DFT results

- Zr6TiGeO16 [C2, No. 5]: rigid-ion Morse (force field) V/N 11.4 Å3/atom
- tetragonal SrZrO3 [I4/mcm]: SevenNet-l3i5 (machine-learned potential) V/N 14.4 Å3/atom [expt.: SrZrO3 (Pnma): volume = 13.79 Å³/atom (diffraction)]
- Ge3C [P3m1, No. 156], at 4 GPa: MACE-MPA-0 (machine-learned potential) V/N 16.4 Å3/atom
- Sn5MgO6 [P4mm, No. 99], biaxial ε∥ = +0.75%, (001) plane: PET-OMAD-S+D3(BJ) (machine-learned potential) V/N 16.0 Å3/atom
- TaWAs2Cl2 [P-6m2, No. 187]: PBE+D3(BJ) V/N 18.4 Å3/atom
- ordered Ga0.875Al0.125P [P-4m2, No. 115], biaxial ε∥ = +2.4%, (001) plane: GFN1-xTB (tight binding) V/N 22.9 Å3/atom
- Al4NPAs2 [R3m]: GFN1-xTB (tight binding) V/N 19.2 Å3/atom
- ordered GaP0.5As0.5 [Cm, No. 8], biaxial ε∥ = -1%, (100) plane: r2SCAN V/N 21.1 Å3/atom